crystal & space group & case & functional & remark & result & experimental value \\
\hline
GeC5(11-20) surface & P3m1 & slab thickness = 4.1 Å & SCAN & - & computed energy gap 0.00 eV & - \\
α-Ga4GeO8 & - & neutral O vacancy (V(O)) (next to 1 Ga and 2 Ge), 26-atom simulation cell & PBEsol & - & average outward relaxation of the first-neighbor shell around the defect -0.106 angstrom; maximum host-atom displacement 0.323 angstrom & - \\
TaS2 & R-3m & free-standing 2D crystal, 3-layer & PBE+D3(BJ) & - & E_vac − E_F 5.07 eV & TaS2 (P63/mmc): work function 5.6 eV \\
Cd2SSe(11-20) surface & R3m & slab thickness = 6.3 Å & PBEsol & - & average nearest-neighbor distance 2.500 angstrom; slab thickness between the outermost nuclei 4.664 angstrom; minimum distance between any two atoms 2.447 angstrom & - \\
CaSi2 & P4332 & - & PBE & - & a 6.378 angstrom & - \\
HfZrSe4 & P-3m1 & neutral H interstitial defect (H(i)), 24-site supercell, all Δμ = 0 relative to the elemental phases & PET-OMat-S (machine-learned potential) & doubtful: it includes the strain energy of another functional's geometry & formation enthalpy 0.91 eV & - \\
Pt3S2Se4 & C2/m & (010) surface, 11.1 Å film & PBEsol & - & E_vac − E_F 5.23 eV & - \\
tetragonal SrTiO3(100) surface & - & slab thickness = 5.4 Å & LDA & - & surface energy 1.21 J/m2 & - \\
ZnF2 & - & slab model of the (001) surface, ≈8 Å thick, Zn → Mg substitution at the outermost Zn sites & HSE06@PBE & - & ionization potential (IP) 9.15 eV & - \\
B3AlP2As2(010) surface & Cm & slab thickness = 3.4 Å & PBE & - & EA 4.12 eV & - \\
Al4AsSb3(010) surface & Cm & slab thickness = 6.4 Å & LDA & doubtful & E_vac − E_F 5.14 eV & - \\
HfO2 & P42/nmc & - & MACE-MPA-0+D3(BJ) (machine-learned potential) & - & volume 11.0 Å^3/atom & HfO2 (P21/c): volume 11.53 Å³/atom (diffraction) \\
HfZr4C2N3 & Cm & B substituting for C (site 1 of 2), 1 in 6 & PBE & doubtful: it includes the strain energy of another functional's geometry & substitutional energy 1.06 eV & - \\
WTeO6 & R-3 & ε_biaxial = +1%, strain plane (0001) in the ordered-cell basis & LDA & - & computed largest eigenvalue gap in the neighborhood of the Fermi level 1.475 eV; computed E_LUMO − E_HOMO 1.475 eV & - \\
Zr3S4Se2 & - & neutral Se vacancy (V(Se)) in a sheet, 27-atom simulation cell & PBEsol & doubtful & net magnetic moment of the simulation cell (spin only) 0.495 μB; largest local magnetic moment (spin contribution) 0.035 μB & - \\
GeSi5N8 & I-4 & O on the N site (O(N)) (next to 1 Ge and 2 Si), 1 out of 16 & MACE-MPA-0 (machine-learned potential) & - & substitutional energy -1.97 eV & - \\
TiIrSi2 & P21/m & - & PBEsol & - & volume 14.0 Å^3/atom & - \\
MgCd3S4 & P21/m & Te on the S site (Te(S)) (next to 6 Cd), 1 out of 16 & PBEsol & - & a 6.618 angstrom; cell parameter along the b axis 3.814 angstrom; c 12.67 angstrom; mean distance between the dopant and its 6 nearest neighbours 2.850 angstrom; per-atom volume change ΔV/V_0 2.526 % & - \\
ZrCuSiAs & P4/nmm & neutral Si-on-Cu antisite, 32-atom cell & optB86b-vdW & - & DOS within ~0.4 eV of E_F 0.316 states/eV per atom & - \\
CuAu-type NaBi(101) surface & - & slab thickness = 8.5 Å & PBE & - & surface energy 0.28 J/m2 & - \\
ZnS & - & slab model of the (110) surface, ≈10 Å thick, S → Se substitution at the outermost S sites & PBEsol & - & ionization potential (IP) 5.68 eV & - \\
ZrTi4N5(001) surface & I4/m & slab thickness = 4.3 Å & PW91 & - & E_vac − E_F 2.18 eV & - \\
Sn4Ge2SeTe5 & P3m1 & In on the Sn site (In(Sn)) (site 1 of 4), 1 out of 12 & PET-OMat-S (machine-learned potential) & - & substitutional energy -0.04 eV & - \\
Ru3Ni & Cmc21 & - & MACE-MPA-0 (machine-learned potential) & without LO-TO splitting & highest-frequency Γ mode without LO–TO splitting 216 cm-1 & - \\